According to HSE06@PBE, ZnHgMgTe₃(112̄0) (P3m1) (6.7-Å-thick slab) has a calculated band gap of 2.25 eV.

At the RPBE level, the (100) surface of stishovite (SiO2) (P42/mnm) (4.2 Å film) shows a calculated band gap of 4.46 eV. Experimentally, bulk SiO2 (P42/mnm) has an optical gap of 8.75 eV (single crystal, 290 K, optical absorption threshold).

According to PBE+D3(BJ), ordered Al₀.₅Ga₀.₅Sb (P4̄m2) has a calculated band gap of 0.45 eV.

According to rSCAN, cubic ZnTe has a calculated band gap of 1.60 eV. As measured, ZnTe (F-43m) has a band gap of 2.26 eV (298 K).

At the HSE06@PBE level, ordered Al₀.₇₅Ga₀.₂₅Sb₀.₇₅As₀.₂₅ (R3m) shows a calculated band gap of 0.94 eV.

At the r2SCAN level, a slab cut parallel to the (001) plane of TiSi₂ (thickness ≈ 7 Å, Mo substituted for the outermost Si) shows a calculated band gap of 0.00 eV.

At the LDA level, MoTaAs₂I₂ (Cm) shows a calculated band gap of 0.00 eV.

At the PBE0@PBE level, Al₂Ga₄AsN₃P₂ (C2) shows a calculated band gap of 1.55 eV.

According to PBE, the (001) surface of wulfenite (PbMoO4) (I41/a) (9.2 Å film) has a calculated band gap of 2.71 eV.

At the r2SCAN level, Al5In3P4As4 (P1) shows a calculated band gap of 1.76 eV.

At the PBE+D3 level, ordered BiSbSe₁.₅Te₁.₅(010) (Cm) (8.4-Å-thick slab) shows a calculated band gap of 1.06 eV.

At the AM05 level, the (11-20) surface of TiRh (R-3m) (10.2 Å film) shows a calculated band gap of 0.00 eV. As measured, bulk TiRh (phase not stated) has a band gap of 0 eV (a metal, no gap).

According to LDA, CSi₄(110) (C2/m) (7.1-Å-thick slab) has a calculated band gap of 0.00 eV. Experiment gives Si0.8C0.2 (alloy, amorphous) a band gap of 2.0 eV (film, plasma-deposited from SiH4 and C2H4).

At the HSE06 level, SnGeHfSiO₈ (Imm2) shows a calculated band gap of 3.80 eV.

At the PBEsol level, BAl₃N₄ (P4̄3m) shows a calculated band gap of 3.24 eV.

At the r²SCAN+rVV10 level, NiCo₂Si₆(112̄0) (P3̄m1) (7.5-Å-thick slab) shows a calculated band gap of 0.00 eV.

According to PBE0@PBE, ordered In₀.₅Ga₁.₅O₃ (R3) has a calculated band gap of 4.16 eV. In the lab, In0.5Ga1.5O3 (alloy, monoclinic beta-Ga2O3 type (dominant), C2/m) shows a band gap of 4.55 eV (film).

At the PBE0@PBE level, ZnCd₂SeTe₂(010) (Imm2) (6.6-Å-thick slab) shows a calculated band gap of 2.58 eV.

At the PBEsol level, wurtzite InSb(101̄0) (P6₃mc) (15.9-Å-thick slab) shows a calculated band gap of 0.38 eV. In the lab, bulk InSb (ZnS type, F-43m) shows a band gap of 0.17 eV (298 K).

According to rev-vdW-DF2, a sheet of FeNiCl4 (C2/m) (2 layers) has a calculated band gap of 0.00 eV.

According to PBE, B1 KCl(001) (15.6-Å-thick slab) has a calculated band gap of 5.17 eV. Measurements on bulk KCl (rock-salt, Fm-3m) find a band gap of 8.5 eV (approximate).

At the PBE level, anatase-type ZrO₂(100) (10.1-Å-thick slab) shows a calculated band gap of 3.71 eV. In experiments on bulk ZrO2 (phase not stated), the band gap is 5.7 eV (approximate).

According to HSE06@PBE, ordered ZnS₀.₅Te₀.₅(112̄0) (R3m) (6.1-Å-thick slab) has a calculated band gap of 2.58 eV. Measurements on bulk ZnS0.5Te0.5 (alloy) find a band gap of 2.36 eV.

At the HSE06 level, a 2D form of ordered Ge₀.₅Sn₀.₅S₀.₅Te₀.₅ (Amm2) (2-layer slab) shows a calculated band gap of 0.40 eV.

According to HSE03, a 2D form of ordered W₀.₅Mo₀.₅Se₁.₅S₀.₅ has a calculated band gap of 2.00 eV.

According to PBEsol+D3(BJ), CdCl₂ (R3̄m) has a calculated band gap of 3.39 eV. In experiments on it, the band gap is 6.4 eV (single crystal, near-normal-incidence reflectance).

At the r2SCAN level, a slab cut parallel to the (001) plane of AuHf₂ (thickness ≈ 12 Å, Zr substituted for the outermost Hf) shows a calculated band gap of 0.00 eV.

At the PBE level, BaSrZr2O6 (P4/mmm) shows a calculated band gap of 3.24 eV.

At the LDA level, GeC₂N₄ (Pn3̄m) shows a calculated band gap of 4.47 eV.

At the PBEsol level, Ge₃Si₂C₃(112̄0) (P3m1) (8.2-Å-thick slab) shows a calculated band gap of 0.00 eV.

According to PBE+D3, a 2D form of ordered Ga₀.₅Al₀.₅Te (P3m1) (3-layer slab) has a calculated band gap of 1.04 eV.

At the rVV10 level, a 2D form of ordered Mo₀.₅W₀.₅Te₂ (C2/m) (4-layer slab) shows a calculated band gap of 0.84 eV.